Simulation summary

When the (11-20) surface of Ge3SSeTe (P3m1) (7.9 Å film) is calculated with r2SCAN, the surface energy is 0.20 J/m².
In experiments on ZnGeP2 (I-42d), the electron affinity is 3.5 eV. We ran HSE06@PBE on the (110) chalcopyrite zinc germanium diphosphide surface (I-42d) (3.9 Å film) and found that its electron affinity is 4.16 eV.
We ran PBE on the (11-20) MgZn2S2Se surface (P3m1) (4.0 Å film) and found that its ionization energy is 6.13 eV.
When N_{O} (site 3 of 4) in Y2TaNbO8 (P2) (12.5% N) is calculated with r2SCAN, the computed widest gap near the Fermi level is 1.921 eV and the computed gap between filled and empty levels is 0.719 eV.
We ran r2SCAN+D3(BJ) on v_{Se}^0 (next to 3 Sn) in SnPtSe4 (P-3m1) (24-atom cell) and found that its mean outward shift of the defect site's first shell of neighbours is 0.000 Å and its largest shift of a host atom is 0.634 Å.
In experiments on InAs (wurtzite, P63mc), the band gap is 0.48 eV (nanostructure, 10 K, polarized photocurrent spectroscopy). When the (11-20) surface of wurtzite InAs (P63mc) (12.9 Å film) is calculated with PBE, the computed band gap is 0.75 eV.
Experiment gives ZrTiO4 (Pbcn) a formation enthalpy of -2024.1 kJ/mol (298 K). We ran MACE-MPA-0 (machine-learned potential) on zirconium titanate (ZrTiO4) (P2/c) and found that its formation energy is -3.34 eV per atom.
In experiments on the (110) surface of ZnSe (F-43m), the ionisation energy is 6.82 eV ((110) face). When the (110) surface plane of zinc monoselenide (ZnSe) (9.8 Å film) is calculated with PBE, the ionization energy is 5.54 eV.
When the (100) beta-gallium sesquioxide surface (C2/m) (11.9 Å film) is calculated with PBE, the ionization energy is 7.02 eV.
We ran PET-OMAD-S (machine-learned potential) on Cs2PbSnBr6 (P4/mmm) and found that its formation energy is -1.36 eV per atom.
We ran PBEsol on a (001) thin film of Ti3GaAl2 (about 14 Å thick ({101} on the underlying tetragonal axes), with Sn for the outermost Al) and found that its density of states within about 0.2 eV of the Fermi level is 0.875 states/eV per atom.
We ran PET-MAD-S 1.6 (machine-learned potential) on a neutral Re vacancy (site 1 of 2) in ZrRe2 (P63/mmc) (36-atom cell, Zr-rich) and found that its formation energy is 1.95 eV.